Computed values

Hf5N5O2 (C2/m), -0.5% uniaxial strain along [010] / DFT-LDA / calculated band gap: 0.00 eV
KCuZrS$_3$ (Cmcm) / GGA-PBE / calculated band gap: 0.63 eV [measured: optical gap = 1.4 eV (at an unstated temperature, by diffuse reflectance, on a powder)]
Mo2SSe3 (P3m1) / GFN1-xTB (tight binding) (remark: doubtful: it relaxed to a cell whose proportions differ from the given one's by over 8%) / calculated band gap: 0.80 eV
SnZn3Zr4O12 (Im-3) / WC / calculated band gap: 3.43 eV